Simulation summary

r2SCAN+rVV10 gives the iron tin selenide FeSnSe₃ [P2₁/m] a formation energy of -0.40 eV per atom.
r2SCAN meta-GGA gives the strontium calcium hydride Sr₂CaH₆ [Pnma] a bulk modulus of 42 GPa.
r2SCAN+rVV10 gives Th2CoC2 [I4/mmm] a lead of parallel spins over the best other order of -26 meV per magnetic atom.
r2SCAN meta-GGA predicts that Al4SiC4 [Pnma] has a volume of 11.2 Å³ per atom. Experimentally, Al4SiC4 (P63mc) has a volume of 11.20 Å³/atom (298 K, diffraction).
r2SCAN meta-GGA predicts that the (112) surface plane of PrNd₃ intermetallic [I4/mmm] has a work function of 3.18 eV.
r2SCAN meta-GGA predicts that Mn₅Co₂Al intermetallic [P4/nmm] has a net magnetic moment of 0.45 μB per atom.
r2SCAN meta-GGA predicts that Sc2WFeOs4B2 [P4/mbm] (remark: the magnetic order is undecided) has a largest atomic moment of 2.11 μB, a magnetisation of 0.00 T, a size of the spin polarisation at Fermi level of 0.00 % and a lead of parallel spins over the best other order of -1 meV per magnetic atom.
r2SCAN meta-GGA predicts that Fe3Ir8Ge [P-62m] has a bulk modulus of 282 GPa.
r2SCAN+U gives Cs4Cu4MgCoScF24 [P2/m] a volume of 15.7 Å³ per atom.
r2SCAN meta-GGA predicts that Li₂MnO₆Si [P2₁/m] has a volume of 9.3 Å³ per atom.
the learned potential PET-MAD, at its own relaxed structure and not DFT's predicts that the magnesium iridium oxide Mg₃IrO₅ [Cmcm] has a volume in a learned potential, at its own relaxed structure of 10.03 Å³ per atom, a formation energy in a learned potential, at its own relaxed structures of -2.134 eV per atom and an energy above rivals in a learned potential, at its own relaxed structures of 171 meV per atom.
r2SCAN meta-GGA predicts that the nickel gallium zirconium nitride NiGa₂ZrN₄ [Pmn2₁] has a formation energy of -0.63 eV per atom.
r2SCAN+U+rVV10 gives F₂OSn₂ [P2₁/c] a net magnetic moment of 0.00 μB per atom.
DFT (PBEsol) gives the (10-10) surface of AcCoNi4 [P-6m2] a surface energy of 1.72 J/m².
r2SCAN meta-GGA gives GeS₄V₂ [Fd3̄m] a bulk modulus of 85 GPa.
HSE06 hybrid DFT gives the barium copper selenide Ba₂Cu₂Se₃ [Pbam] a volume of 26.2 Å³ per atom.
r2SCAN+U predicts that Mg2FeGaMo2O8 [Imm2] has a net magnetic moment of 0.00 μB per atom.
r2SCAN meta-GGA gives KSr7Ti5V3N16 [P4mm] a largest atomic moment of 0.55 μB, a magnetisation of 0.01 T, a size of the spin polarisation at Fermi level of 24 % and a lead of parallel spins over the best other order of -55 meV per magnetic atom.
r2SCAN meta-GGA predicts that SrYPd₂Bi₃ intermetallic [P4/nmm] has a density of 8.93 g/cm³, an energy above competing phases of 130 meV/atom, a cohesive energy of 3.70 eV/atom and a states at Fermi level of 0.65 per eV per atom.
HSE06 hybrid DFT predicts that B₂BeO₄ [Pmn2₁] has a computed least direct gap of 9.73 eV.
r2SCAN meta-GGA predicts that the calcium titanium oxide Ca₃TiO₅ [P4/mbm] has a computed band gap of 3.16 eV.
r2SCAN meta-GGA gives Fe₃Pt intermetallic [Fm3̄m] a shear modulus of 78 GPa and a Young's modulus of 207 GPa.
r2SCAN+rVV10 gives the hafnium tantalum oxide HfTa₂O₇ [P6₃/m] a net magnetic moment of 0.00 μB per atom.
r2SCAN meta-GGA predicts that Fe2MnAl [P4/mmm] has a gain of a spin spiral over the lowest collinear order of 0.0 meV per magnetic atom, a twist of the spin spiral of 0 ° per nm, an angle from collinear of the spiral's nearest spins that turn of 0.00 ° and a share of a twist's cost that competing couplings take away of 90 %.